With DFT (LDA), we obtain for orthorhombic I (space group Cmce) a calculated band gap of 0.4 eV. Measurements on it find a band gap of 1.3 eV.
With DFT-PBEsol, we obtain for Nb3Si2 (space group P4/mbm) (under biaxial strain of -0.8% in the (100) plane) a calculated band gap of 0.0 eV.